Computed values

Calculations on MgGeO₃ [P2₁/m] (pressurized to 3 GPa) with DD-RSH-CAM yield a calculated band-gap energy of 7.38 eV. Experimentally, MgGeO3 (Pbca) at ambient pressure has an optical gap of 5.68 eV (polycrystal, 295 K, diffuse reflectance).
Calculations on HfZn₄GeO₈ [C2/m] with PBEsol yield a mh* (harmonic average over directions) of 1.905 mₑ and a median ħω of optical transitions of 8.539 eV.
With HSE06, we obtain for GaCu₃Ti₂ [Cmmm] a calculated band-gap energy of 0.00 eV.
With LDA (VWN), we obtain for MgGe2 [P6/mmm] a calculated band-gap energy of 0.00 eV.
With r²SCAN+rVV10, we obtain for VMo₂TiTe₈ [Pmm2] a magnetization M of 0.07 μ_B/atom.
Calculations on SrCdCr2O8 [I-4m2] with CAM-B3LYP+SOC yield a calculated Eg^dir of 7.032 eV.
Calculations on C40 CrSi₂ ((0001) biaxial strain, ε = -1.5%) with WC yield an average volume per atom of 11.4 Å³ per atom. As measured, unstrained CrSi2 (P6422) has a volume of 12.02 Å³/atom (diffraction).
With OFR2, we obtain for GaMo₃C₂ [P6₃/mmc] (lattice fixed to that of Nb₃GaC₂) a mean density of states in a window of roughly ±0.4 eV centred on EF of 0.727 states/eV per atom.